* double perovskite Ba$_{2}$MoNiO$_{6}$ (Fm$\bar{3}$m): DD-PBE0 (remark: not the ground state) largest spin moment on one atom 1.674 μB; vs measured: ordered moment 2.04 μB (for Ni, by neutron diffraction, on a powder)
* monoclinic BaTi$_{2}$InO$_{6}$ (Cm), in the BaTi$_{2}$AlO$_{6}$ lattice: HSE06 hybrid DFT largest spin moment on one atom 0.854 μB
* MoRuIrO6 (P-3m1), at 6 GPa: HSE06 hybrid DFT largest spin moment on one atom 1.805 μB
* monoclinic Fe$_{2}$Pt (C2/m): BEEF-vdW largest spin moment on one atom 2.901 μB
* RbCuMnTe2 (I-4m2): MS-PBEl largest spin moment on one atom 4.299 μB
* K2MnS2 (Ibam), +1.5% uniaxial strain along [100]: LAK largest spin moment on one atom 4.367 μB; vs measured: unstrained K2MnS2 (orthorhombic K2MnS2 type, Ibam): ordered moment 2.279 μB (single crystal, for Mn, 4 K, single-crystal neutron diffraction)
* trigonal La$_{3}$TiAl$_{2}$O$_{9}$ (P$\bar{3}$m1): HSE06 hybrid DFT largest spin moment on one atom 0.819 μB
* monoclinic BaVO$_{3}$ (P2$_{1}$/m): B1WC largest spin moment on one atom 0.977 μB